{"compound": "tetragonal Ba₂Au₅Sb₂As", "space_group": "P4̄m2", "method": "vdW-DF3-opt2", "remark": "doubtful: it includes the strain energy of another functional's geometry", "enthalpy of formation [eV atom⁻¹]": -0.49}
{"compound": "orthorhombic Co₃Ni₅", "space_group": "Pmm2", "method": "PBEsol+DMFT", "largest long-lived d-shell local moment in the paramagnetic state [μB]": 1.004, "maximum instantaneous local moment of a d shell [μB]": 1.667, "m*/m_band": 2.341}
{"compound": "hexagonal LuPo", "space_group": "P6₃/mmc", "method": "HISS", "average volume per atom [Å³/atom]": 30.4, "lab value": "LuPo (Fm-3m): volume 29.20 Å³/atom (diffraction)"}
{"compound": "hexagonal RbPbBi", "space_group": "P6₃mc", "method": "PET-MAD-S 1.6+D3(BJ) (machine-learned potential)", "lowest optical-branch frequency at the BZ center (negative for an imaginary mode) [cm-1]": 29.30}
{"compound": "rhombohedral V₆C₃P", "space_group": "R3", "method": "PET-OMAD-S (machine-learned potential)", "remark": "without LO-TO splitting", "ω_max(Γ) [cm-1]": 712}
{"compound": "orthorhombic Cu₄InSn₂Sb", "space_group": "Pmm2", "method": "DFT (PBEsol)", "enthalpy of formation [eV atom⁻¹]": 0.02}
{"compound": "tetragonal RbLiZnS₂", "space_group": "I4̄m2", "method": "r2SCAN meta-GGA", "K0 [GPa]": 34}
{"compound": "rhombohedral Ba₄AgAu₂Bi", "space_group": "R3m", "system": "R3m-ordered, unlike-pair fraction 75%", "method": "HSE12s", "N(E) within ~0.4 eV of EF [states/eV per atom]": 0.534}
{"compound": "tetragonal Ba₂AlO₄", "space_group": "I4/mmm", "method": "r2SCAN meta-GGA", "K0 [GPa]": 97}
{"compound": "monoclinic RbCdInI₄Br₂", "space_group": "C2", "system": "-0.75% (001) biaxial strain", "method": "PET-MAD-S 1.6 (machine-learned potential)", "E_strained − E_unstrained [meV/atom]": 0.410, "average in-plane normal stress (+ tensile, − compressive) [GPa]": -0.206}
{"compound": "C24H12", "space_group": "P21/c", "system": "at 6 GPa", "method": "M06-2X", "computed bandgap energy [eV]": 4.67, "lab value": "C24H12 (P21/c): optical gap 2.8 eV (film, 100 nm, electron energy-loss spectroscopy)"}
{"compound": "CsLaCdSe3", "space_group": "Cmcm", "method": "PET-MAD-S 1.6+D3(BJ) (machine-learned potential)", "enthalpy of formation [eV atom⁻¹]": -1.67}
{"compound": "tetragonal Ta₅Mn₄Ni", "space_group": "P4/mmm", "method": "DFT (PBEsol)", "remark": "without LO-TO splitting", "ω_max(Γ) [cm-1]": 288}
{"compound": "orthorhombic NiVO₄", "space_group": "Imma", "method": "CHGNet 0.3.0 (machine-learned potential)", "remark": "without LO-TO splitting", "ω_max(Γ) [cm-1]": 701}
{"compound": "orthorhombic Ga₄AlAs₂Sb₃", "space_group": "Imm2", "system": "+2% biaxial strain parallel to (100), zero out-of-plane strain", "method": "PET-OMAD-S (machine-learned potential)", "E_strained − E_unstrained [meV/atom]": 8.205, "average in-plane normal stress (+ tensile, − compressive) [GPa]": 2.420}
{"compound": "orthorhombic YMoNi₁₁", "space_group": "Imm2", "method": "DFT (PBE)", "enthalpy of formation [eV atom⁻¹]": -0.14}
{"compound": "tetragonal LaCoSiP", "space_group": "P4/nmm", "system": "fixed LaIrSiP cell", "method": "HSE06 hybrid DFT", "N(E) within ~0.2 eV of EF [states/eV per atom]": 0.295, "DOS spin polarization near EF [%]": 24.17, "Hill shear modulus [GPa]": 35.93, "VRH Young's modulus [GPa]": 84.00, "single-crystal elastic constant C11 [GPa]": 182.5, "single-crystal elastic constant C12 [GPa]": 35.15}
{"compound": "TiTaCu5Pt", "space_group": "Pmm2", "method": "revTPSS", "computed bandgap energy [eV]": 0.00}
{"compound": "Ni2HfSi", "space_group": "Pmma", "method": "r2SCAN meta-GGA", "average volume per atom [Å³/atom]": 13.4}
{"compound": "tetragonal Sc₆Ru₄FeCo", "space_group": "P4/mmm", "system": "uniaxial strain ∥ [100]: +1%", "method": "DFT (PBEsol)", "net magnetization [Bohr magnetons per atom]": 0.12}
{"compound": "Ca2MgAuN", "space_group": "P4/mmm", "method": "SevenNet-l3i5 (machine-learned potential)", "enthalpy of formation [eV atom⁻¹]": -0.72}
{"compound": "VZr2NbO8", "space_group": "Cmm2", "method": "optB88-vdW", "N(E) within ~0.4 eV of EF [states/eV per atom]": 0.314, "DOS spin polarization near EF [%]": 98.83, "maximum spin magnetic moment on a single atom [μB]": 1.683}
{"compound": "tetragonal V₂CrRu₉", "space_group": "P4/mmm", "method": "HSE06 hybrid DFT", "N(E) within ~0.4 eV of EF [states/eV per atom]": 0.843}
{"compound": "rhombohedral MgMn₂SnO₆", "space_group": "R3", "method": "MACE-MPA-0 (machine-learned potential)", "average volume per atom [Å³/atom]": 11.2}